{"compound": "Li5Cu2Ni3O10", "space_group": "P-1", "method": "DFT-r2SCAN", "bulk modulus [GPa]": 140}
{"compound": "tetragonal Ag2 Ga1 In1 Te4", "space_group": "I-4", "method": "DFT-r2SCAN", "density [g/cm³]": 5.84, "energy above competing phases [meV/atom]": 1, "cohesive energy [eV/atom]": 2.86}
{"compound": "tetragonal Ag2 K1 P1 S4", "space_group": "I-42m", "method": "DFT-HSE06", "calculated least direct gap [eV]": 2.62}
{"compound": "CrB-type HfPt", "method": "DFT-r2SCAN", "calculated band gap [eV]": 0.00}
{"compound": "monoclinic B3 V1", "space_group": "C2/m", "method": "DFT-r2SCAN", "bulk modulus [GPa]": 275}
{"compound": "orthorhombic B2 Nd1 Ru2", "space_group": "Fddd", "method": "anisotropic Eliashberg theory in r2SCAN", "superconducting temperature by anisotropic Eliashberg theory in r2SCAN, with any correction for spin-orbit coupling [K]": 1.4}
{"compound": "rhombohedral tellurium disulfide (TeS2)", "space_group": "R-3m", "method": "DFT-HSE06", "formation energy [eV/atom]": 0.19}
{"compound": "AgSbTe2", "space_group": "R-3m", "method": "r2SCAN+rVV10, with independent particles", "film's extinction coefficient k at 365 nm": 3.90, "film's refractive index n at 365 nm": 1.00}
{"compound": "tetragonal Al2 C1 S1", "space_group": "I-42d", "method": "AMSET without the carriers' screening of phonons (r2SCAN's bands fitted to HSE06's, with spin-orbit coupling)", "share of polar phonons in the pure crystal's scattering of electrons at 900 K [%]": 97, "ratio of the best axis's peak power factor with electrons at 900 K by AMSET to the worst axis's at that doping": 1.1, "peak power factor with electrons at 900 K by AMSET along the best axis [μW/(cm K²)]": 13.2, "conductivity with 10¹⁹ electrons per cm³ at 900 K by AMSET [S/cm]": 48, "mobility with 10¹⁹ electrons per cm³ at 900 K by AMSET [cm²/(V s)]": 30}
{"compound": "rhombohedral S1 Te1 Y2", "space_group": "R3m", "method": "r2SCAN+rVV10", "formation energy [eV/atom]": -1.97}
{"compound": "orthorhombic B5 Fe12 Si1", "space_group": "Immm", "method": "DFT-r2SCAN", "density [g/cm³]": 7.18, "energy above competing phases [meV/atom]": 102, "cohesive energy [eV/atom]": 5.24, "states at Fermi level [per eV per atom]": 0.60}
{"compound": "triclinic Bi1 O4 Zr1", "space_group": "P-1", "method": "Boltzmann equation in r2SCAN", "share of the lattice thermal conductivity that is tunnelling between modes at 300 K by the Boltzmann equation in r2SCAN [%]": 23.47, "ratio of the best direction's lattice thermal conductivity to the worst's at 300 K by the Boltzmann equation in r2SCAN": 1.19, "lattice thermal conductivity in r2SCAN at 300 K in the worst direction [W/(m K)]": 2.11, "mean width of the phonons, as a share of their frequency, at 300 K by the Boltzmann equation in r2SCAN [%]": 3.16, "mean lattice thermal conductivity at 300 K by the Boltzmann equation in r2SCAN [W/(m K)]": 2.34}
{"compound": "orthorhombic Bi1 F1 Nb2 O6", "space_group": "Imma", "method": "DFT-HSE06", "calculated band gap [eV]": 3.55}
{"compound": "(011)-oriented orthorhombic C2 Ga1 Mo5 surface", "space_group": "Immm", "method": "DFT-r2SCAN", "surface energy [J/m2]": 2.58}
{"compound": "CaZn2N2", "space_group": "P-3m1", "method": "G0W0 with spin-orbit coupling", "calculated band gap [eV]": 1.97, "experimental value": "band gap = 1.8 eV (trigonal P-3m1, powder, 300 K, diffuse reflectance)"}
{"compound": "tarapacaite (potassium chromate)", "method": "DFT-r2SCAN", "density [g/cm³]": 2.79, "energy above competing phases [meV/atom]": -171, "cohesive energy [eV/atom]": 4.51, "experimental value": "density = 2.73 g/cm³ (tarapacaite)"}